Calculated properties

When rhombohedral Y2ScInN4 [R-3m] is calculated with PBE, the calculated smallest valence-to-conduction band gap at the same k-point is 1.512 eV.
We ran HSE06 on rhombohedral Ge2ZrTiO6 [R3m] (-1.2% [0001] uniaxial strain) and found that its calculated smallest valence-to-conduction band gap at the same k-point is 3.794 eV.
When orthorhombic HYO2 [Pmn21] is calculated with HSE06@PBE, the calculated smallest valence-to-conduction band gap at the same k-point is 6.582 eV.
We ran B3PW91 on PbTiO3 [Pm-3m] (on the lattice of PbZrO3) and found that its calculated smallest valence-to-conduction band gap at the same k-point is 3.098 eV.
When trigonal ordered Sc0.5In0.5N [P3m1] (-2% biaxial strain parallel to (0001)) is calculated with WC, the calculated smallest valence-to-conduction band gap at the same k-point is 1.451 eV.
When rhombohedral YAlN2 [R-3m] is calculated with HSE06, the calculated smallest valence-to-conduction band gap at the same k-point is 3.332 eV.
We ran HSE06@PBE on ZnSnS2 [P-6m2] (at 0.5 GPa) and found that its calculated smallest valence-to-conduction band gap at the same k-point is 1.102 eV.
We ran AM05 on rutile (titanium dioxide) and found that its calculated smallest valence-to-conduction band gap at the same k-point is 1.807 eV. Experimentally, it has a smallest direct gap of 3.2 eV (rutile).
When Li7SbO6 [R3] (+3.6% shear strain between [1-100] and [11-20]) is calculated with HSE06@PBE, the calculated smallest valence-to-conduction band gap at the same k-point is 5.589 eV.
We ran HSE06@PBE on trigonal W2Mo2S7Se [P3m1] (-1.5% biaxial strain parallel to (0001)) and found that its calculated smallest valence-to-conduction band gap at the same k-point is 2.299 eV.
When BaSrTi2O6 [P4/mmm] (+2.4% uniaxial strain along [100], other dimensions held) is calculated with r2SCAN, the calculated smallest valence-to-conduction band gap at the same k-point is 2.200 eV. Experimentally, BaSrTi2O6 (alloy, Pm-3m) has a smallest direct gap of 3.96 eV (film, optical transmittance).
When WZ aluminum arsenide (using the GaAs cell parameters) is calculated with PBE, the calculated smallest valence-to-conduction band gap at the same k-point is 1.629 eV. In experiments on unstrained AlAs (F-43m), the smallest direct gap is 3.02 eV (at room temperature).
When tetragonal LaScAl2O6 [I-42m] is calculated with HSE06, the calculated smallest valence-to-conduction band gap at the same k-point is 4.699 eV.
We ran PBE0@PBE on tetragonal hafnium germanate (HfGeO4) [P-421m] (+1.2% biaxial strain parallel to (001)) and found that its calculated smallest valence-to-conduction band gap at the same k-point is 4.971 eV.
We ran LDA on aluminum nitride (AlN) (+1.6% [0001] uniaxial strain) and found that its calculated smallest valence-to-conduction band gap at the same k-point is 4.384 eV. When unstrained AlN (wurtzite, P63mc) is measured, the band gap is 6.2 eV (300 K, direct).
We ran HSE06 on a 2D form of GeBi2S4 and found that its calculated smallest valence-to-conduction band gap at the same k-point is 0.865 eV.